DFT results

As measured, SrTiO3 (I4/mcm) has a band gap of 3.22 eV (perovskite, single crystal, 8 K, photoluminescence). When tetragonal SrTiO3 is calculated with HSEsol, the calculated widest gap near the Fermi level is 3.411 eV and the calculated gap between filled and empty levels is 3.411 eV.